First-principles data

According to PBE, a (11-20)-oriented Cd2AsBr surface (No. 156) (slab thickness = 4.5 Å) has an ionization potential of 5.5 eV.
According to PBEsol, a (001)-oriented sodium tetrathiostannate surface (No. 114) (slab thickness = 3.5 Å) has an ionization potential of 5.6 eV.
According to HSE06, a two-dimensional crystal of InTaS2Se2 (No. 6) (2-layer stack) (remark: doubtful) has an ionization potential of 6.0 eV.
When CsCl (Pm-3m) is measured, the ionisation energy is 7.71 eV (photoelectric threshold). According to HSE06+D3(BJ), the (110) surface of rock-salt CsCl (Fm-3m) (17.5 Å film) has an ionization potential of 6.4 eV.
At the PBEsol level, a (0001)-oriented hexagonal germanium oxide surface (slab thickness = 19.0 Å) shows an ionization potential of 8.3 eV.
According to vdW-DF-C09, a (100)-oriented ordered Hf0.5Zr0.5O2 surface (No. 119) (slab thickness = 8.0 Å) has an ionization potential of 6.7 eV.
According to HSE06@PBE, a sheet of 6H-PbI2 (P3m1) (3 layers) has an ionization potential of 6.6 eV.
In experiments on ZnO (P63mc), the ionisation energy is 7.3 eV (n-type, depends on adsorbed gases). According to HSEsol, the (001) surface of rock-salt ZnO (Fm-3m) (6.4 Å film) has an ionization potential of 6.2 eV.
According to PBEsol, a (0001)-oriented hexagonal lanthanum(III) chloride surface (No. 176) (slab thickness = 8.6 Å) has an ionization potential of 7.1 eV.
According to r²SCAN, the (11-20) surface of InGaMgO4 (R3m) (8.4 Å film) has an ionization potential of 6.2 eV.
According to PBE+D3(BJ), a sheet of skippenite (Bi2Se2Te) (R-3m) (1 layer) has an ionization potential of 5.9 eV.
In experiments on TiO2 (anatase, I41/amd), the ionisation energy is 7.3 eV (valence band maximum relative to vacuum). At the LDA level, a (010)-oriented titania surface (No. 62) (slab thickness = 5.7 Å) shows an ionization potential of 8.1 eV.
At the HSE06@PBE level, a (10-10)-oriented Mg3SeTe2 surface (No. 186) (slab thickness = 7.8 Å) shows an ionization potential of 6.2 eV.
According to PW91, a (010)-oriented GeSc2Se2Te2 surface (No. 44) (slab thickness = 8.7 Å) has an ionization potential of 4.9 eV.
At the LDA level, a (010)-oriented ordered Sn0.5Ge0.5Te surface (No. 8) (slab thickness = 8.6 Å) shows an ionization potential of 4.6 eV.
Measurements on AlN (P63mc) find an ionisation energy of 9.5 eV (air-exposed epitaxial film, unchanged after sputter and anneal, synchrotron ARUPS). According to HSE06@PBE, a (110)-oriented zinc-blende aluminum nitride surface (slab thickness = 4.6 Å) has an ionization potential of 6.1 eV.
At the revPBE+D3(BJ) level, a (100)-oriented beta-gallia surface (No. 12) (slab thickness = 17.9 Å) shows an ionization potential of 7.0 eV.
Experiment gives SnO (P4/nmm) an ionisation energy of 4.65 eV (film, p-type, measured in air, photoelectron spectroscopy in air). According to LDA, a two-dimensional crystal of stannous oxide (No. 31) (1-layer-thick film) (remark: doubtful: it relaxed to a cell whose proportions differ from the given one's by over 8%) has an ionization potential of 5.6 eV.
At the LDA level, a (001)-oriented hafnium oxysulfide surface (No. 198) (slab thickness = 11.3 Å) shows an ionization potential of 5.2 eV.
Experiment gives MoS2 (2H monolayer, P63/mmc) an ionisation energy of 6.02 eV (monolayer, UPS). According to LDA, a two-dimensional crystal of 3R-molybdenum(IV) sulfide (1-layer-thick film) has an ionization potential of 6.2 eV.
At the r²SCAN+rVV10 level, a two-dimensional crystal of ordered MoS1.5Se0.5 (No. 11) (2-layer stack) shows an ionization potential of 5.2 eV.
At the LDA level, a two-dimensional crystal of BiSbSeTe2 (No. 160) (1-layer-thick film) shows an ionization potential of 5.2 eV.
At the LDA level, a two-dimensional crystal of Sb2SSeTe (No. 160) (2-layer stack) (remark: doubtful) shows an ionization potential of 5.9 eV.
According to PBE0@PBE, a (11-20)-oriented HfSiC2 surface (No. 160) (slab thickness = 6.6 Å) has an ionization potential of 4.5 eV.
At the r²SCAN+rVV10 level, a (010)-oriented In4N3Cl3 surface (No. 8) (slab thickness = 7.6 Å) shows an ionization potential of 5.7 eV.
At the LDA level, a two-dimensional crystal of GeBi2Te4 (No. 166) (1-layer-thick film) shows an ionization potential of 5.4 eV.
In experiments on the (110) surface of CdTe (F-43m), the ionisation energy is 5.78 eV ((110) face, photothreshold). At the HSE06@PBE level, the (110) surface of zinc-blende CdTe (F-43m) (11.7 Å film) shows an ionization potential of 5.7 eV.
At the RPBE level, a (11-20)-oriented LiNbO3-type lithium tantalate surface (slab thickness = 10.3 Å) shows an ionization potential of 6.5 eV.
At the rVV10 level, a two-dimensional crystal of MoSTe (No. 8) (3-layer stack) (remark: doubtful) shows an ionization potential of 5.5 eV.
At the PBEsol+D3(BJ) level, the (010) surface of In2AlP3 (Cc) (10.5 Å film) shows an ionization potential of 5.3 eV.
At the PBE level, the (11-20) surface of SnGeSe2 (R3m) (8.2 Å film) shows an ionization potential of 4.8 eV.
At the LDA level, a (11-20)-oriented rhombohedral LN surface (No. 161) (slab thickness = 10.4 Å) shows an ionization potential of 6.9 eV.